DFT results

Compound  Symmetry  Method  Remark  Result  experiment
PaLuCeO6  Cmcm, #63  r2SCAN+U  -  total magnetic moment per atom 0.00 μ_B/atom  -
NiSr2SeO6  Fm-3m, #225  r²SCAN  -  volumetric mass density 5.95 g/cm3; energy relative to competing phases 110 meV/atom; cohesive energy of the solid 4.67 eV per atom  -
high-pressure hexagonal Li2CO3  -  HSE06  -  calculated band-gap energy 5.79 eV  Li2CO3 (C2/c): optical gap = 7.5 eV (roughly, between 7.1 and 7.6 eV by the onset's assumed shape, at 295 K, by reflection electron energy loss spectroscopy)
Ti3As2Te2  R-3m, #166  PBEsol with the coupling to phonons  -  Sommerfeld constant γ 11.29 mJ/(mol K²)  -
SiPS2  P2/m  r2SCAN+rVV10  -  volumetric mass density 2.21 g/cm3; cohesive energy of the solid 4.14 eV per atom  -
Fe3KF7  R-3, #148  r2SCAN+U+rVV10  the magnetic order is undecided  total magnetic moment per atom 1.09 μ_B/atom  -
Lu2OSe2  Pnma  r2SCAN+rVV10  -  volumetric mass density 8.52 g/cm3; energy relative to competing phases 25 meV/atom; cohesive energy of the solid 6.21 eV per atom  -
V2Cr2N5  I4/mmm, #139  r²SCAN  -  maximum on-site magnetic moment 2.15 μ_B; magnetic polarization J 0.12 T; absolute DOS spin polarization at EF 34 %; FM stabilisation energy against the most favourable competing order -68 meV per magnetic atom  -
ZnNH  Pmn2_1, #31  G0W0 with the Wannier-Mott model (from r2SCAN)  -  lowest zero-momentum exciton energy EX (G0W0/BSE) 2.11 eV  -
RuFeSr2O6  P-1, #2  r²SCAN  -  volumetric mass density 5.77 g/cm3; energy relative to competing phases 53 meV/atom; cohesive energy of the solid 5.33 eV per atom  -
Ba2AcBiO6  Fm-3m  HSE06  -  total magnetic moment per atom 0.00 μ_B/atom  -
FeRhGe  F-43m  r²SCAN  -  volumetric mass density 8.07 g/cm3; energy relative to competing phases 179 meV/atom; cohesive energy of the solid 4.86 eV per atom; N(EF) 0.22 per eV per atom  -
B1 RbF  -  PBE  -  total magnetic moment per atom 0.00 μ_B/atom  -
FeMn2As  Cmcm, #63  r²SCAN  -  volumetric mass density 7.07 g/cm3; energy relative to competing phases 38 meV/atom; cohesive energy of the solid 3.73 eV per atom; N(EF) 0.21 per eV per atom  -
AuIn2  I4/mcm  r²SCAN  -  enthalpy of formation -0.19 eV per atom  AuIn2 (Fm-3m): formation enthalpy = -18 kcal/mol (298.15 K)
FeF3  P6_322, #182  a study of an altermagnet's splitting in HSE06 (with r2SCAN's k-mesh correction)  -  average altermagnetic spin splitting (HSE06) 0.040 eV  -